1. rubidium metaarsenite [Pbcm, no. 57]: HSE06 computed smallest direct band-gap energy Eg,dir 5.14 eV
2. Ti2VO4 [Fdd2, no. 43], transition: Curie: HSE06 fit to orders mean-field Curie temperature from HSE06 energy mapping 822 K, Weiss temperature θ from exchange constants fitted to HSE06 spin-configuration energies -783 K, spin-wave bandwidth (HSE06, total-energy mapping) 322 meV, HSE06 spin wave stiffness coefficient from exchange constants fitted to spin configurations 1132 meV Å²
3. Li2SiSe3 [Cmc21]: r2SCAN net magnetization 0.00 μB per atom
4. LiVMoO6 [Cm, no. 8]: an optimally tuned hybrid with spin-orbit coupling computed bandgap 4.61 eV
5. zincblende zinc sulfide [F-43m, no. 216]: r2SCAN elastic shear modulus 36 GPa, E 93 GPa; vs experiment: shear modulus = 30.9 GPa (isotropic average of measured elastic constants), Young's modulus = 74.5 GPa (Cleartran grade)
6. Ca3AsN [Pnma, no. 62]: HSE06 computed bandgap 1.70 eV
7. NdCo12B6 [R-3m, no. 166]: r2SCAN bulk modulus B 214 GPa
8. CaTh3N4 [Pm-3m, no. 221], (110) slab: r2SCAN vacuum work function 2.27 eV
9. TiTa2C2 [C2/c, no. 15]: r2SCAN formation energy per atom -0.73 eV per atom
10. mitscherlichite (K2CuCl4·2H2O): r²SCAN+rVV10 formation energy per atom -1.40 eV per atom; vs experiment: formation enthalpy = -1697 kJ/mol for K2CuCl4(H2O)2 (single crystal, 298.15 K)
11. LiScSe2 [R-3m]: r2SCAN D_calc 4.22 g/cm^3, decomposition energy (negative if stable) -63 meV atom⁻¹, cohesion energy 4.50 eV per atom
12. C15 CaNi2 [Fd-3m]: derived from VASP (r²SCAN) and from the RPA on formation and cohesion (on r²SCAN's orbitals) shift in formation energy E_f on going from DFT to RPA 0.023 eV per atom
13. zincblende mercury selenide: G0W0 from HSE06 with spin-orbit coupling signed inversion gap at the G0W0 level (negative when bands are inverted) -0.32 eV, G0W0 class margin 0.32 eV
14. Cs2HgSe2 [Pbam, no. 55]: r²SCAN+rVV10 volume per atom 40.0 Å³ per atom; vs experiment: volume = 39.83 Å³/atom (100 K, diffraction)
15. CaFeAl4 [Pmma, no. 51]: r2SCAN elastic shear modulus 57 GPa, E 136 GPa
16. zincblende boron phosphide, (111) slab: r2SCAN (remark: may be polar) surface formation energy 2.73 J/m2
17. Ca5Ni3 [I4/mcm, no. 140]: r2SCAN net magnetization 0.00 μB per atom
18. TlCu(CO3)(OH) [P6_3/m, no. 176]: r²SCAN+rVV10 computed bandgap 1.54 eV
19. AgNi3O2F6 [P-3m1, no. 164]: r²SCAN+U volume per atom 12.5 Å³ per atom
20. cotunnite-type CaH2 [Pnma]: r²SCAN+rVV10 bulk modulus B 50 GPa
21. Ba2Cu3O5 [Cmmm]: PBEsol+DMFT at 600 K relative DMFT spectral weight of the magnetic ions at the poorer gap edge (taken as 0 for no gap or a gap set by a wide band) 0.00 %
22. Mg2PdAg [P4/mmm, no. 123]: the RPA on formation and cohesion (on r²SCAN's orbitals) RPA atomization energy per atom 2.73 eV per atom, RPA formation energy -0.46 eV per atom
23. BaMn2O4 [Pbcm, no. 57]: r²SCAN+U elastic shear modulus 52 GPa, E 130 GPa
24. Li6FeH8 [Fm-3m, no. 225]: HSE06 computed bandgap 3.11 eV
25. Ca2Mg(BO3)2 [C2/m, no. 12]: r2SCAN computed bandgap 5.06 eV
26. CoTaTe2 [P2_1/c, no. 14]: r²SCAN+rVV10 D_calc 9.01 g/cm^3, decomposition energy (negative if stable) 83 meV atom⁻¹, cohesion energy 4.89 eV per atom, N(EF) 0.22 per eV per atom
27. MnCo3Si4 [R3], (2-1-13) surface: r2SCAN surface formation energy 2.07 J/m2
28. Cu2TiTe3 [C2/m, no. 12]: r²SCAN+rVV10 bulk modulus B 51 GPa
29. Cu3Mo2O9 [P-1, no. 2]: r2SCAN bulk modulus B 48 GPa
30. Ti2In [P6_3/mmc, no. 194], non-spin-polarized: r2SCAN D_calc 6.34 g/cm^3, cohesion energy 4.10 eV per atom, N(EF) 1.224 per eV per atom
31. BaSi2O5 [C2/c]: r2SCAN computed bandgap 5.47 eV
32. Pb7SnTe8 [Fm-3m, no. 225]: HSE06 (remark: without spin-orbit coupling) computed bandgap 0.73 eV